YbGa2 (P63/mmc): theory against experiment

### Volume
| source | value | notes |
|---|---|---|
| lab | 20.60 Å³/atom | 293 K, diffraction |
| GGA-PBE | 20.72 Å³/atom | calculated |
| r²SCAN | 20.09 Å³/atom | calculated |